DFT results

formula  symmetry  case  functional  remark  result  measured
SrCdPF  P4/nmm  in the unit cell of BaCdPF  r²SCAN  -  mean distance to the nearest neighbour 2.653 Å; mean distance from the Sr site to its 4 nearest neighbours 2.564 Å  -
ordered Sr₀.₅Ca₀.₅Mg₂  P6₃mc  -  GGA-PBEsol  -  volume 29.0 Å³ per atom  -
3R-MoSSe  -  -  GFN1-xTB (tight binding)  doubtful: it relaxed to a cell whose proportions differ from the given one's by over 8%  theoretical band gap 1.04 eV  MoSSe (P3m1): optical gap = 1.78 eV (film, 1 layer, 0 K, photoluminescence of the neutral exciton)
BaAg2O2  I41/amd  +0.5% biaxial strain in the (110) plane  GGA-PBEsol  -  volume 18.3 Å³ per atom  -
HfZrAl3C4  P-6m2  -  PET-OMat-S (machine-learned potential)  -  elastic constant C44 158.6 GPa  -
ScInSn  F4̄3m  -  GGA-PBE  -  formation energy 0.03 eV per atom  -
MnPd₂  Pnma  under uniaxial strain of +1% in the [001] direction  CHGNet 0.3.0 (machine-learned potential)  doubtful: it relaxed to a cell whose proportions differ from the given one's by over 8%  volume 15.2 Å³ per atom  -
Na2CrGe3O9  P1  -  r²SCAN  -  largest spin moment on one atom 2.110 μB  -